DFT results

A sheet of Ge2PBr (-2% biaxial strain in its plane) was studied in PBEsol, where its frequency of the lowest Γ-point optical mode (negative values denote imaginary frequencies) equals 44.64 1/cm.
Within rVV10, 2H-WTe2 (space group P63/mmc) is found to have a unit-cell edge length a of 3.597 Å, a c-axis lattice parameter of 14.26 Å, a D$_{calc}$ of 9.126 g/cm^3, an average nearest-neighbor distance ⟨d$_{NN}$⟩ of 2.768 Å, a distance from tellurium to the closest atom in its first coordination shell of 2.768 Å and a maximum first-shell Te–neighbour separation r$_{max}$ of 2.768 Å. When WTe2 (orthorhombic, Pmn21) is measured, the density is 9.44 g/cm³.
Within PBEsol, Ni4Pt2Si3 (space group Amm2) is found to have a theoretical energy gap of 0.00 eV.
BC$_2$N (space group P222$_1$) (-0.8% biaxial strain in the (010) plane) was studied in PBEsol (remark: without LO-TO splitting), where its highest optical phonon frequency at Γ equals 1257 1/cm.
ReO3 (space group P6322) (+3% biaxial strain in the (0001) plane, other dimensions held) was studied in PBE, where its frequency of the lowest Γ-point optical mode (negative values denote imaginary frequencies) equals 205.0 1/cm.
Within PET-OMAD-S (machine-learned potential), CaCuP (space group P6$_3$/mmc) (+3% uniaxial strain along [0001]) (remark: without LO-TO splitting) is found to have a highest optical phonon frequency at Γ of 304 1/cm.
Pd$_2$Te$_2$SeS (space group P3m1) (P3m1 order with 25% unlike pairs) was studied in LDA, where its N(E) within ~0.4 eV of E$_F$ equals 0.451 states/eV per atom and its energy difference ΔE with respect to the P3m1 arrangement having 50% dissimilar-atom pairs equals 29.28 meV per atom.
RuNiAl$_2$ (space group P4/mmm) (+3.6% uniaxial strain along [001]) was studied in LAK (remark: doubtful: it includes the strain energy of another functional's geometry), where its strain energy E$_s$ equals 2.636 meV per atom.
Si$_2$CN$_4$ (space group Aea2) (+1.2% biaxial strain in the (001) plane) was studied in PBEsol, where its maximum first-shell Si–neighbour separation r$_{max}$ equals 1.747 Å and its relative change in the (001) interplanar spacing equals -0.679 %.
TiTaRu$_2$ (space group P4/mmm) was studied in PET-MAD-S 1.6 (machine-learned potential), where its volume equals 15.3 Å³ per atom.
A 2D sheet of HfSSe was studied in PBEsol, where its unit-cell edge length a equals 3.649 Å, its length of lattice vector b equals 6.311 Å, its average nearest-neighbor distance ⟨d$_{NN}$⟩ equals 2.561 Å and its thickness t measured between outermost atomic centres equals 3.204 Å.
Within PET-OMat-S (machine-learned potential), Sr$_2$VNbO$_6$ (space group P4/mmm) (-2.25% biaxial strain in the (001) plane, other dimensions held) is found to have a strain energy E$_s$ of 16.07 meV per atom and a mean biaxial stress (tension positive) of -9.211 GPa.
W$_3$MoS$_2$Se$_6$ (space group Pm) (+4.5% uniaxial strain along [010]) was studied in PBE+D3(BJ), where its reciprocal of the direction-averaged inverse hole effective mass equals 0.729 m_0, its strain energy E$_s$ equals 20.62 meV per atom and its uniaxial stress (+ tensile, − compressive) equals 7.401 GPa.
Within LDA, MnCoAgSn (space group F$\bar{4}$3m) (-1.6% uniaxial strain along [111]) is found to have a N(E) within ~0.2 eV of E$_F$ of 0.803 states/eV per atom, an average v$_F$ of 3.483 10⁵ m/s, an electron spin polarization in an energy window around E$_F$ of -28.89 %, a largest on-site spin moment of 3.245 Bohr magnetons, a strain energy E$_s$ of 1.841 meV per atom and a uniaxial stress (+ tensile, − compressive) of -2.610 GPa.
Within r2SCAN, Hg$_4$SSe$_3$ (space group P3m1) is found to have a heat of formation of -0.24 eV per atom.
Within LDA, InGaAlN$_3$ (space group Cm) is found to have a reciprocal of the direction-averaged inverse hole effective mass of 0.450 m_0.
Within RPBE, ZrTiN$_2$ (space group P4/mmm) (remark: doubtful: it includes the strain energy of another functional's geometry) is found to have a ΔE relative to P2/m of 18.49 meV per atom.
Within PBE+D3(BJ), Re$_2$SeTe$_3$ (space group P3m1) (at 6 GPa) is found to have a unit-cell edge length a of 3.279 Å, a c-axis lattice parameter of 13.09 Å, a D$_{calc}$ of 11.36 g/cm^3, an average nearest-neighbor distance ⟨d$_{NN}$⟩ of 2.628 Å and an average distance from the Re site to its 6 nearest neighbors of 2.648 Å.
A 2D sheet of Zr$_2$SSe$_2$Te was studied in PBEsol, where its unit-cell edge length a equals 3.730 Å, its length of lattice vector b equals 6.494 Å, its average nearest-neighbor distance ⟨d$_{NN}$⟩ equals 2.640 Å, its thickness t measured between outermost atomic centres equals 3.498 Å, its distance from selenium to the closest atom in its first coordination shell equals 2.647 Å and its maximum first-shell Se–neighbour separation r$_{max}$ equals 2.694 Å.
Within PBE, VOTe (space group Cmmm) (on the lattice of TaOTe) is found to have a N(E) within ~0.2 eV of E$_F$ of 0.832 states/eV per atom and an electron spin polarization in an energy window around E$_F$ of 77.18 %.
Within rev-vdW-DF2, SnSSe (space group P3m1) (on the lattice of ZrSSe) is found to have a Voigt–Reuss–Hill shear modulus of 22.83 GPa, a Young's modulus (Voigt–Reuss–Hill average) of 58.41 GPa, a C$_{11}$ of 132.9 GPa, a C$_{12}$ of 40.31 GPa and a C$_{13}$ of 21.22 GPa.
Al$_2$CS (space group P3m1) was studied in LDA, where its unit-cell edge length a equals 3.411 Å, its c-axis lattice parameter equals 5.980 Å, its D$_{calc}$ equals 2.702 g/cm^3 and its average nearest-neighbor distance ⟨d$_{NN}$⟩ equals 2.022 Å.
Ba$_2$ZrTiO$_6$ (space group P4/mmm) (+1% biaxial strain in the (100) plane) was studied in rigid-ion Morse (force field), where its volume equals 14.0 Å³ per atom.
LaCrGe$_3$ (space group P6$_3$/mmc) was studied in PBEsol, where its unit-cell edge length a equals 6.132 Å, its c-axis lattice parameter equals 5.652 Å, its D$_{calc}$ equals 7.376 g/cm^3, its average nearest-neighbor distance ⟨d$_{NN}$⟩ equals 2.592 Å, its distance from germanium to the closest atom in its first coordination shell equals 2.471 Å and its maximum first-shell Ge–neighbour separation r$_{max}$ equals 2.620 Å. In the lab, it shows a = 6.198, c = 5.765 Å (polycrystal, 295 K, powder X-ray diffraction).